Computed values

| compound | space group | case | measured | method | remark | result |
|---|---|---|---|---|---|---|
| WReS₄ | No. 187 | - | - | rev-vdW-DF2 | - | density of states N(E) averaged over approximately E_F ± 0.2 eV 0.545 states/eV per atom; spin polarisation near the Fermi level 15.16 %; largest local magnetic moment (spin contribution) 0.398 μB |
| cubic SZO | No. 221 | - | SrZrO3 (Pnma): Poisson's ratio 0.25 | DFT (PBEsol) | - | VRH Poisson's ratio 0.259; longitudinal sound speed in the polycrystalline material 7.373 km/s; shear sound speed (polycrystalline) 4.205 km/s; elastic Debye temperature θ_D 576.0 K |
| Fe₃Pd | No. 187 | - | - | DFT (PBE) | - | ΔH_f 0.14 eV atom⁻¹ |
| lithium bismuthide (Li₃Bi) | No. 194 | ε = -2.4% along [0001], all other strain components zero | - | PBE+D3 | - | hole eff. mass (directional harmonic avg.) 0.259 mₑ |
| CuAu-ordered GaAlN₂ | - | - | - | GW (G0W0 from PBE) | - | theoretical energy band gap 4.09 eV |
| cubic BaF2 | Fm-3m | - | smallest direct gap 11.0 eV (fluorite, single crystal, Γ15-Γ1 interband transition, above exciton peak, reflection spectra) | GW (G0W0 from PBE) | - | theoretical lowest direct bandgap 9.580 eV |
| TaNbO₅ | No. 25 | (001) in-plane biaxial strain of -1% | - | SevenNet-l3i5+D3(BJ) (machine-learned potential) | - | volume 12.5 Å³/atom |
| A15 Nb₃Pt | - | under 8 GPa | Nb3Pt (Pm-3n) at ambient pressure: volume 17.16 Å³/atom (diffraction) | WC | - | volume 16.4 Å³/atom |
| hexagonal gadolinia | No. 164 | (0001) in-plane biaxial strain of +1% | unstrained Gd2O3 (Ia-3): volume 15.70 Å³/atom (diffraction) | rigid-ion Morse (force field) | - | volume 15.0 Å³/atom |
| InNbS4 | P-6m2 | +1% uniaxial strain along [11-20] | - | optB86b-vdW | - | density of states N(E) averaged over approximately E_F ± 0.2 eV 0.989 states/eV per atom |
| Cd₂SnSe₂Te | No. 44 | - | - | DFT (PBEsol) | - | volume 25.1 Å³/atom |
| In₂Al₅ | No. 12 | - | - | DFT-LDA | - | lattice constant a 8.963 angstrom; unit-cell edge length b 2.972 angstrom; lattice parameter c 9.998 angstrom; density 4.564 g/cc; mean nearest-neighbor separation 2.784 angstrom; cell angle beta (conventional cell) 95.16 deg |
| 4H-SnS2 | P63mc | - | - | PBE+D3(BJ) | - | volume 22.6 Å³/atom |
| Hf₂WVO₈ | No. 65 | - | - | DFT (PBEsol) | - | volume 11.7 Å³/atom |
| zirconium disilicide (ZrSi₂) | No. 70 | - | ZrSi2 (Cmcm): volume 16.79 Å³/atom (diffraction) | DFT (PBEsol) | - | volume 16.2 Å³/atom |
| M-yttrium tantalate | - | - | formation enthalpy -2067 kJ/mol (powder, 298 K, oxide melt solution calorimetry) | RPBE | doubtful: it includes the strain energy of another functional's geometry | ΔH_f -3.07 eV atom⁻¹ |
| CSi₃O₈ | No. 156 | - | - | r²SCAN+rVV10 | - | volume 15.0 Å³/atom |
| Mo₃PtS₈ | No. 187 | - | - | PBE+D3(BJ) | - | volume 17.5 Å³/atom |
| Ru₃Mo₅ | No. 12 | - | - | DFT (PBEsol) | - | density of states N(E) averaged over approximately E_F ± 0.2 eV 1.008 states/eV per atom |
| A15 Nb₃Ga | - | - | volume 17.21 Å³/atom (diffraction) | DFT (PBEsol) | - | volume 16.8 Å³/atom |
| CaAgCoAs2 | I-4m2 | -2.25% biaxial strain in the (110) plane, other dimensions held | - | DFT (PBEsol) | not the ground state | net magnetization 0.13 Bohr magnetons per atom |
| SrPd₂As₂ | No. 129 | - | - | DFT (PBE) | - | volume 20.5 Å³/atom |
| LiFeS₂ | No. 164 | +1.8% shear deformation between [0001] and [1-100] | - | DFT-LDA | - | theoretical energy band gap 0.00 eV |
| trimanganese tetraoxide (Mn₃O₄) | No. 227 | under 8 GPa | Mn3O4 (hausmannite, I41/amd) at ambient pressure: ordered moment 3.64 μB (for Mn, 4.7 K, octahedral B site) | DFT (PBEsol) | doubtful | density of states N(E) averaged over approximately E_F ± 0.4 eV 0.640 states/eV per atom; spin polarisation near the Fermi level 45.86 %; largest local magnetic moment (spin contribution) 3.979 μB |
| Sc₃LaN | No. 221 | - | - | PET-OMat-S (machine-learned potential) | - | volume 20.4 Å³/atom |
| InGaSeTe | Ima2 | -2.4% biaxial strain in the (001) plane | - | DFT (r2SCAN) | - | largest Te–ligand distance in the first coordination shell 2.819 angstrom; strain component in the direction normal to (001) 3.030 % |
| Ta₂WCo₉ | No. 164 | - | - | PW91 | doubtful: it includes the strain energy of another functional's geometry | ΔH_f -0.16 eV atom⁻¹ |
| SnSiGe₂ | No. 156 | (0001) in-plane biaxial strain of +0.75% | - | MS2 | - | strain energy per atom 1.234 meV atom⁻¹; average in-plane stress (tensile positive) 1.162 GPa |
| V₂CO | No. 166 | under 3 GPa | - | DFT (PBEsol) | - | dilatation ΔV/V -1.076 % |
| MgZrOs2C4 | P4mm | +2% biaxial strain in the (110) plane | - | DFT (PBE) | - | strain component in the direction normal to (110) -1.994 % |
| Re₃Te₂Se₂Br | - | atomically thin sheet, ε_biax = +1.5% in plane | - | DFT (PBE) | - | theoretical energy band gap 1.02 eV |
| K2CuBiBr6 | Fm-3m | - | - | RPBE | - | lowest optical phonon frequency at Γ (imaginary shown as negative) -38.89 cm⁻¹ |